{"formula": "TiCrCo4", "sg": "F-43m", "case": "-2.25% biaxial strain in the (001) plane", "xc": "PBE", "volumetric mass density [g/cm3]": 7.843, "mean nearest-neighbour distance [Å]": 2.419, "minimum distance from Cr to its nearest neighbors [Å]": 2.696, "distance from chromium to the furthest atom in its first coordination sphere [Å]": 2.848, "strain perpendicular to the (001) plane [%]": 1.941}
{"formula": "AgNi2Te4", "sg": "Fd-3m", "xc": "PBEsol", "volumetric mass density [g/cm3]": 7.453, "mean nearest-neighbour distance [Å]": 2.587, "unit cell dimension a [Å]": 10.95, "average of the 6 shortest interatomic distances from the Ni site [Å]": 2.572}
{"formula": "YGa2Al3N6", "sg": "Cm", "xc": "PBE", "volumetric mass density [g/cm3]": 4.484, "mean nearest-neighbour distance [Å]": 1.931, "unit cell dimension a [Å]": 17.18, "lattice parameter b [Å]": 3.261, "cell length c [Å]": 5.201, "β angle of the conventional unit cell [degrees]": 90.90}
{"formula": "chromium ditelluride", "sg": "Pa-3", "case": "spins alternating (001) planes", "xc": "PBEsol", "volumetric mass density [g/cm3]": 7.499, "mean nearest-neighbour distance [Å]": 2.666}
{"formula": "BP", "sg": "P63/mmc", "xc": "rev-vdW-DF2", "volumetric mass density [g/cm3]": 2.190, "mean nearest-neighbour distance [Å]": 1.853, "unit cell dimension a [Å]": 3.210, "cell length c [Å]": 7.101, "average of the 3 shortest interatomic distances from the P site [Å]": 1.853, "measured": "BP (sphalerite, F-43m): density 2.97 g/cm³ (theoretical (X-ray) density)"}
{"formula": "Ga3Ge2", "sg": "R-3m", "xc": "rVV10", "volumetric mass density [g/cm3]": 5.809, "mean nearest-neighbour distance [Å]": 3.040, "unit cell dimension a [Å]": 3.040, "cell length c [Å]": 37.97, "average of the 12 shortest interatomic distances from the Ga site [Å]": 3.063}
{"formula": "W3Ti5", "sg": "Im-3m", "xc": "PBE", "volumetric mass density [g/cm3]": 10.12, "mean nearest-neighbour distance [Å]": 2.762, "unit cell dimension a [Å]": 6.379, "average of the 8 shortest interatomic distances from the Ti site [Å]": 2.762}
{"formula": "TiGe2TaO6", "sg": "P4/mmm", "xc": "PBEsol", "volumetric mass density [g/cm3]": 6.434, "mean nearest-neighbour distance [Å]": 2.055, "unit cell dimension a [Å]": 3.943, "cell length c [Å]": 7.802, "average of the 6 shortest interatomic distances from the Ti site [Å]": 1.950}
{"formula": "In4CdMgTe8", "sg": "F-43m", "xc": "r2SCAN", "volumetric mass density [g/cm3]": 5.758, "mean nearest-neighbour distance [Å]": 2.876, "unit cell dimension a [Å]": 12.31, "average of the 4 shortest interatomic distances from the Te site [Å]": 2.946}
{"formula": "GaBP2", "sg": "R3m", "xc": "PBEsol", "volumetric mass density [g/cm3]": 3.786, "mean nearest-neighbour distance [Å]": 2.068, "unit cell dimension a [Å]": 3.509, "cell length c [Å]": 17.58, "average of the 4 shortest interatomic distances from the Ga site [Å]": 2.269}
{"formula": "titanium monosulfide", "sg": "P-6m2", "xc": "PBEsol", "volumetric mass density [g/cm3]": 4.635, "mean nearest-neighbour distance [Å]": 2.449, "unit cell dimension a [Å]": 3.221, "cell length c [Å]": 3.187, "d_min(Ti–any atom) [Å]": 2.449, "measured": "a = 3.287, c = 3.21 Å (powder); TiS (P63/mmc): density 4.57 g/cm³ (x-ray)"}
{"formula": "stishovite (SiO2)", "sg": "P42/mnm", "xc": "PBE", "volumetric mass density [g/cm3]": 4.152, "mean nearest-neighbour distance [Å]": 1.772, "unit cell dimension a [Å]": 4.227, "cell length c [Å]": 2.689, "average of the 6 shortest interatomic distances from the Si site [Å]": 1.793, "measured": "density 4.3 g/cm³ (stishovite, approximate), a = 4.179, c = 2.665 Å (stishovite, 298 K, X-ray diffraction)"}
{"formula": "gallium nitride", "sg": "R-3m", "xc": "r2SCAN", "volumetric mass density [g/cm3]": 5.797, "mean nearest-neighbour distance [Å]": 1.755, "unit cell dimension a [Å]": 3.161, "cell length c [Å]": 16.64, "average of the 4 shortest interatomic distances from the N site [Å]": 1.871, "measured": "GaN (hexagonal, P63mc): density 6.1 g/cm³ (293 K)"}
{"formula": "nickel monosilicide", "sg": "P63/mmc", "xc": "PBE", "volumetric mass density [g/cm3]": 5.606, "mean nearest-neighbour distance [Å]": 2.358, "unit cell dimension a [Å]": 3.510, "cell length c [Å]": 4.818, "d_min(Ni–any atom) [Å]": 2.358, "measured": "NiSi (orthorhombic, Pnma): density 5.92 g/cm³ (theoretical density)"}
{"formula": "Fe3Mn3O8", "sg": "R-3m", "xc": "PBE", "remark": "not the ground state", "volumetric mass density [g/cm3]": 4.941, "mean nearest-neighbour distance [Å]": 1.984, "unit cell dimension a [Å]": 6.011, "cell length c [Å]": 14.83, "average of the 6 shortest interatomic distances from the Fe site [Å]": 2.072}
{"formula": "L12 Fe3Ni", "sg": "Pm-3m", "xc": "PBEsol", "volumetric mass density [g/cm3]": 8.918, "mean nearest-neighbour distance [Å]": 2.460, "unit cell dimension a [Å]": 3.479, "average of the 12 shortest interatomic distances from the Ni site [Å]": 2.460}
{"formula": "Mg2ScNbO6", "sg": "P4/mmm", "xc": "r2SCAN", "volumetric mass density [g/cm3]": 3.746, "mean nearest-neighbour distance [Å]": 2.070, "unit cell dimension a [Å]": 3.950, "cell length c [Å]": 8.025, "average of the 12 shortest interatomic distances from the Mg site [Å]": 2.814}
{"formula": "Ca2ZrSnO6", "sg": "P4/mmm", "xc": "PBE", "volumetric mass density [g/cm3]": 4.676, "mean nearest-neighbour distance [Å]": 2.201, "unit cell dimension a [Å]": 4.104, "cell length c [Å]": 8.140, "average of the 12 shortest interatomic distances from the Ca site [Å]": 2.894}
{"formula": "Ge2ScGaS5", "sg": "P3m1", "xc": "rev-vdW-DF2", "volumetric mass density [g/cm3]": 3.894, "mean nearest-neighbour distance [Å]": 2.553, "unit cell dimension a [Å]": 3.711, "cell length c [Å]": 15.03, "avg. 1NN shell distance (S site) [Å]": 2.611}
{"formula": "Pt3Cu6TaTi2", "sg": "Pmm2", "xc": "LDA", "volumetric mass density [g/cm3]": 12.97, "mean nearest-neighbour distance [Å]": 2.581, "unit cell dimension a [Å]": 3.821, "lattice parameter b [Å]": 3.911, "cell length c [Å]": 10.65, "average of the 12 shortest interatomic distances from the Cu site [Å]": 2.648}
{"formula": "CGeSi6", "sg": "P3m1", "xc": "PBE", "volumetric mass density [g/cm3]": 2.892, "mean nearest-neighbour distance [Å]": 2.206, "unit cell dimension a [Å]": 3.690, "cell length c [Å]": 12.33, "average of the 4 shortest interatomic distances from the C site [Å]": 2.132}
{"formula": "Sc2YLaO6", "sg": "P-3m1", "xc": "LDA", "volumetric mass density [g/cm3]": 5.014, "mean nearest-neighbour distance [Å]": 2.087, "unit cell dimension a [Å]": 3.620, "cell length c [Å]": 12.07, "average of the 2 shortest interatomic distances from the Sc site [Å]": 2.012}
{"formula": "SnSc2O5", "sg": "Pnma", "xc": "PBEsol", "volumetric mass density [g/cm3]": 4.035, "mean nearest-neighbour distance [Å]": 1.959, "unit cell dimension a [Å]": 8.552, "lattice parameter b [Å]": 6.734, "cell length c [Å]": 8.251, "avg. 1NN shell distance (Sc site) [Å]": 2.057}
{"formula": "WSe3", "sg": "P-421m", "xc": "PBE", "volumetric mass density [g/cm3]": 4.047, "mean nearest-neighbour distance [Å]": 2.310, "unit cell dimension a [Å]": 13.19, "cell length c [Å]": 3.971, "avg. 1NN shell distance (Se site) [Å]": 2.861}
{"formula": "Pt2Ru2GeSi3", "sg": "Pm", "xc": "PBE", "volumetric mass density [g/cm3]": 10.54, "mean nearest-neighbour distance [Å]": 2.440, "unit cell dimension a [Å]": 5.713, "lattice parameter b [Å]": 3.208, "cell length c [Å]": 6.442, "β angle of the conventional unit cell [degrees]": 90.21}
{"formula": "HfSnSe4", "sg": "I41/a", "xc": "PBEsol", "volumetric mass density [g/cm3]": 7.101, "mean nearest-neighbour distance [Å]": 2.630, "unit cell dimension a [Å]": 6.460, "cell length c [Å]": 13.74, "d_min(Sn–any atom) [Å]": 2.617}
{"formula": "Zn4SSe3", "sg": "P3m1", "xc": "r2SCAN", "volumetric mass density [g/cm3]": 5.017, "mean nearest-neighbour distance [Å]": 2.406, "unit cell dimension a [Å]": 3.951, "cell length c [Å]": 12.99, "average of the 4 shortest interatomic distances from the Zn site [Å]": 2.425}
{"formula": "cubic PZO", "sg": "Pm-3m", "xc": "PBEsol", "volumetric mass density [g/cm3]": 8.089, "mean nearest-neighbour distance [Å]": 2.243, "unit cell dimension a [Å]": 4.143, "average of the 6 shortest interatomic distances from the Zr site [Å]": 2.072, "measured": "density 7.9826 g/cm³ (cubic perovskite, 520 K, X-ray density from lattice constant), a = 4.16 Å (cubic perovskite, paraelectric, 523 K)"}
{"formula": "Ga2Sb2S3Te3", "sg": "Cm", "xc": "PBE+D3(BJ)", "volumetric mass density [g/cm3]": 5.223, "mean nearest-neighbour distance [Å]": 2.475, "unit cell dimension a [Å]": 21.10, "lattice parameter b [Å]": 3.985, "cell length c [Å]": 6.524, "β angle of the conventional unit cell [degrees]": 92.64}
{"formula": "Pt2Pd2GeSi3", "sg": "Pm", "xc": "PBE", "volumetric mass density [g/cm3]": 10.10, "mean nearest-neighbour distance [Å]": 2.451, "unit cell dimension a [Å]": 5.691, "lattice parameter b [Å]": 3.589, "cell length c [Å]": 6.119, "β angle of the conventional unit cell [degrees]": 90.07}
{"formula": "Co4GeBi", "sg": "P-6m2", "xc": "PBE", "volumetric mass density [g/cm3]": 10.65, "mean nearest-neighbour distance [Å]": 2.433, "unit cell dimension a [Å]": 4.210, "cell length c [Å]": 5.255, "average of the 11 shortest interatomic distances from the Ge site [Å]": 2.624}
{"formula": "Pd3LaSe4", "sg": "Pm-3n", "case": "-1.5% biaxial strain in the (110) plane", "xc": "PBE", "volumetric mass density [g/cm3]": 7.195, "mean nearest-neighbour distance [Å]": 2.574, "minimum distance from Se to its nearest neighbors [Å]": 2.506, "distance from selenium to the furthest atom in its first coordination sphere [Å]": 2.516, "strain perpendicular to the (110) plane [%]": 1.818}